Simulation summary

Tl<sub>2</sub>MgH<sub>4</sub> (I4/mmm) by AM05 => volume 15 Å³ per atom
hcp Ni (P6<sub>3</sub>/mmc) by SevenNet-0 (machine-learned potential) => volume 11 Å³ per atom; vs experiment: Ni (Fm-3m): volume 10.94 Å³/atom (diffraction)
K<sub>2</sub>Ag<sub>2</sub>CuPdS<sub>4</sub> (Cm), in the unit cell of K<sub>2</sub>Na<sub>2</sub>CuPdS<sub>4</sub> by r2SCAN+D3(BJ) (remark: doubtful: a control may not isolate what it is meant to, or may not be quite as described) => near-Fermi-level density of states (DOS, window half-width ≈ 0.2 eV) 0.229 states/eV per atom
Sc<sub>5</sub>RhPd<sub>4</sub> (P4/mmm) by r2SCAN-L => near-Fermi-level density of states (DOS, window half-width ≈ 0.2 eV) 0.621 states/eV per atom
FeNb<sub>2</sub>O<sub>6</sub> (P4<sub>2</sub>/mnm) by r2SCAN => magnetic moment 0.4 Bohr magnetons per atom
TiNb<sub>2</sub>AlC<sub>2</sub> (P6<sub>3</sub>/mmc), +2.25% shear deformation between [1-100] and [0001] by PET-OMAD-S (machine-learned potential) => ΔE vs. the undeformed cell 2.794 meV atom⁻¹, tangential stress 3.066 GPa
Cd<sub>2</sub>Pb<sub>3</sub>S<sub>3</sub>Se<sub>2</sub> (R-3m) by r2SCAN+SOC => calculated electronic band gap 0.9 eV
Bi<sub>2</sub>In<sub>2</sub>Sb<sub>2</sub>Te<sub>9</sub> (C2/m) by rev-vdW-DF2 => volume 33 Å³ per atom
KBrF<sub>2</sub> (R-3m) by SCAN => calculated electronic band gap 3.0 eV
InAl3PSb3 (Pmm2) by PBEsol => length of lattice vector a 4.296 angstrom, unit-cell edge length b 4.297 angstrom, c-axis lattice parameter 12.14 angstrom, density 4.388 g cm⁻³, ⟨d<sub>NN</sub>⟩ 2.596 angstrom
Mg<sub>3</sub>Cd<sub>2</sub>ZnS<sub>6</sub> (P-4m2) by BEEF-vdW => hole conductivity effective mass (directional harmonic mean) 0.570 m0, G<sub>H</sub> 20.51 GPa, Young's modulus (Voigt–Reuss–Hill average) 54.77 GPa, elastic stiffness coefficient c<sub>11</sub> 90.46 GPa, elastic stiffness coefficient c<sub>12</sub> 28.48 GPa
stannite Cu<sub>2</sub>CdSiTe<sub>4</sub> by HSE12s (remark: doubtful) => CBM effective mass 0.13 m0